We ran r²SCAN on trirutile V₂WO₆ and found that its volume per atom is 10.5 Å³/atom. As measured, it has a volume of 10.55 Å³/atom (diffraction).
We ran r²SCAN+rVV10 on Mn1 O4 W1 (C2/m, no. 12) and found that its volume per atom is 10.5 Å³/atom. Experimentally, Mn1 O4 W1 (P2/c) has a volume of 11.53 Å³/atom (diffraction).
When NiMn6Cl14 (P-3) is calculated with r²SCAN+U+rVV10, the volume per atom is 21.8 Å³/atom.
We ran r²SCAN+rVV10 on double perovskite La₂FeCrO₆ (R3̄, no. 148) and found that its volume per atom is 11.8 Å³/atom.
We ran r²SCAN on Li2MnSe2Cl (P-3m1) and found that its volume per atom is 18.4 Å³/atom.
When La1 S3 Sc1 (Pnma, no. 62) is calculated with r²SCANh, the volume per atom is 21.6 Å³/atom.
When BiFeO3 (P2/c) is calculated with r²SCAN, the volume per atom is 17.0 Å³/atom. As measured, BiFeO3 (R3c) has a volume of 12.46 Å³/atom (298 K, diffraction).
When Li3 O4 Ta1 (P2/c, no. 13) (non-spin-polarized) is calculated with r²SCAN, the volume per atom is 9.3 Å³/atom. As measured, Li3 O4 Ta1 (P2/c) has a volume of 9.40 Å³/atom (diffraction).
We ran rev-vdW-DF2 on Si2O3Br2 (P321) and found that its volume per atom is 25.0 Å³/atom.
We ran r²SCAN+U on Cl4 Co1 Cs1 (I4₁/a, no. 88) and found that its volume per atom is 34.2 Å³/atom.
We ran GGA-PBE on Fe3 Sn1 (Fm3̄m, no. 225) and found that its volume per atom is 13.6 Å³/atom. As measured, Fe3 Sn1 (P63/mmc) has a volume of 13.98 Å³/atom (diffraction).
We ran rev-vdW-DF2 on Te3 Zr1 (P2₁/m, no. 11) and found that its volume per atom is 29.1 Å³/atom. Experiment gives it a volume of 28.95 Å³/atom (293 K, diffraction).